Calculated properties

crystal, symmetry, case, expt., method, remark, result
rhombohedral GaSc4N5, R3m, -, -, optB86b-vdW, doubtful, hole conductivity effective mass (directional harmonic mean) 2.206 m_0
BaFe2S4, P6322, -, -, PBEsol, -, crystal density 3.694 g cm⁻³; mean distance to the closest neighbouring atom 2.310 angstrom; a 5.982 angstrom; c 10.94 angstrom; average distance from the S site to its 2 nearest neighbors 2.152 angstrom
gallium nitride (GaN), -, -1.5% isotropic strain within the (0001) plane, unstrained GaN (P63mc): band gap 3.39 eV (300 K), HSE06@PBE, -, calculated energy band gap 3.30 eV
CuAu-I AlGaAs2, -, -, -, GFN1-xTB (tight binding), -, average volume per atom 22.8 Å^3/atom
trigonal Si6C5Ge, P31m, -, -, r2SCAN+D3(BJ), -, calculated energy band gap 1.87 eV
cubic MnCrAl2, Fm-3m, -, -, LDA, -, crystal density 5.352 g cm⁻³; mean distance to the closest neighbouring atom 2.531 angstrom; a 5.845 angstrom; average distance from the Al site to its 8 nearest neighbors 2.531 angstrom
trigonal NbAlN, P31m, -, -, MACE-MPA-0 (machine-learned potential), -, incompressibility 228 GPa
elpasolite Cs2NaBiF6, -, -, -, PBEsol, without LO-TO splitting, highest-frequency Γ mode without LO–TO splitting 452 cm-1
tetragonal TaRu, -, -, -, PW91, -, "near-Fermi-level density of states (DOS, window half-width ≈ 0.2 eV) 1.023 states/eV per atom; mean magnitude of the group velocity on the Fermi surface 4.790 10⁵ m/s"
orthorhombic CoAuInBi, Pmn21, -, -, r2SCAN, -, longest Au–neighbour distance in the first coordination sphere 3.468 angstrom
rhombohedral K2NbBiO6, R3, -, -, MACE-MPA-0 (machine-learned potential), -, formation energy from the elements -1.94 eV/atom
cubic nickel (Ni), Fd-3m, -, "Ni (Fm-3m): longitudinal speed of sound 5.63 km/s (polycrystal, 293 K), transverse speed of sound 2.96 km/s (293 K, isotropic solid), Debye temperature 472 K (single crystal, from elastic constants, from low-temperature single-crystal elastic constants)", PET-OMat-S (machine-learned potential), -, polycrystalline longitudinal elastic wave velocity v_l 5.771 km s⁻¹; transverse elastic wave velocity in the polycrystal 3.009 km s⁻¹; Debye temperature from elastic constants 446.2 K
copper (Cu), -, -, -, PBEsol, -, "near-Fermi-level density of states (DOS, window half-width ≈ 0.2 eV) 0.299 states/eV per atom; mean magnitude of the group velocity on the Fermi surface 10.93 10⁵ m/s"
orthorhombic GeSnSTe, Amm2, -, -, LDA, -, average volume per atom 24.5 Å^3/atom
tetragonal CoNi2Cu2, I4/mmm, -, -, r2SCAN, -, "near-Fermi-level density of states (DOS, window half-width ≈ 0.2 eV) 0.893 states/eV per atom; DOS spin polarization near E_F -67.93 %; largest local spin magnetic moment μ_spin 1.901 μ_B"
orthorhombic W2O3S3, Cmm2, at a pressure of 4 GPa, -, r2SCAN+rVV10, -, "near-Fermi-level density of states (DOS, window half-width ≈ 0.2 eV) 0.114 states/eV per atom"